ordered Zr$_{0.75}$Hf$_{0.25}$O$_{2}$ [P$\bar{4}$m2, No. 115], (001) in-plane biaxial strain of +0.75% by MACE-MPA-0 (machine-learned potential) (remark: without LO-TO splitting) → ω$_{max}$(Γ) 652 cm^-1
ordered Zn$_{0.5}$Hg$_{0.5}$S [P3m1, No. 156], keeping the CdHgS$_{2}$ lattice by PET-OMat-S (machine-learned potential) (remark: without LO-TO splitting) → ω$_{max}$(Γ) 258 cm^-1
intermetallic Na$_{8}$InHg$_{3}$Pb$_{4}$ [P$\bar{6}$m2, No. 187], (0001) in-plane biaxial strain of +3% by PBE → DOS near E$_{F}$ (about ±0.4 eV) 0.339 states/eV per atom, E(ε) − E(0) 9.778 meV/atom, half-trace of the in-plane stress tensor (compression negative) 1.549 GPa
yttrium scandium gallium nitride (YScGa$_{2}$N$_{4}$) [Cm, No. 8], external pressure of 9 GPa by PBE → cell volume per atom 11.2 Å^3/atom
Li2PtF6 [P42/mnm], +1% biaxial strain in the (001) plane by PBE (remark: doubtful) → electron effective mass 2.35 mₑ
lanthanum titanium aluminum oxide (LaTiAl$_{2}$O$_{6}$) [I$\bar{4}$2m, No. 121] by MACE-MPA-0+D3(BJ) (machine-learned potential) → cell volume per atom 10.0 Å^3/atom
GeBiSb3Se7 [P3m1] by r²SCAN+rVV10 → D$_{calc}$ 6.231 g/cm^3, average distance from each atom to its closest neighbor 2.822 Å, unit-cell parameter a 4.041 Å, cell length c 22.61 Å, average distance from the Se site to the atoms in its nearest-neighbour shell 2.890 Å
lanthanum lead tantalum oxide (LaPb$_{2}$TaO$_{6}$) [Pmm2, No. 25] by PET-OMat-S (machine-learned potential) → lowest Γ-point phonon frequency excluding acoustic modes (imaginary reported as negative) -116.9 cm^-1
Li$_{6}$SiMoO$_{8}$ [Pm, No. 6], +3% (001) biaxial strain, out-of-plane dimension fixed by PBE0@PBE → computed E$_{gap}$ 5.41 eV
PtPd2NiSi4 [Pm], -2% biaxial strain in the (001) plane by r2SCAN → DOS near E$_{F}$ (about ±0.2 eV) 0.282 states/eV per atom
ordered WSe$_{0.25}$Te$_{1.75}$ [P3m1, No. 156], -3% uniaxial strain parallel to [1$\bar{1}$00] by LDA → electron effective mass 0.44 mₑ
ordered Mg$_{0.8}$Zn$_{0.2}$O [R$\bar{3}$m, No. 166], -1.5% uniaxial strain parallel to [0001] by rigid-ion Morse (force field) → cell volume per atom 9.4 Å^3/atom
AlSb (aluminum antimonide) [F$\bar{4}$3m, No. 216] by LDA → cell volume per atom 28.4 Å^3/atom [experimental value: volume 28.86 Å³/atom (diffraction)]
intermetallic RuCuAl [F$\bar{4}$3m, No. 216] by RPBE → cell volume per atom 15.5 Å^3/atom
vanadium chromium bromide (VCrBr$_{6}$), two-dimensional structure, keeping the VCrCl$_{6}$ lattice by PBEsol → magnetization M 0.62 μ_B/atom
Ba2TiTaO6 [P4/mmm] by r2SCAN (remark: doubtful: it includes the strain energy of another functional's geometry) → heat of formation -3.31 eV atom⁻¹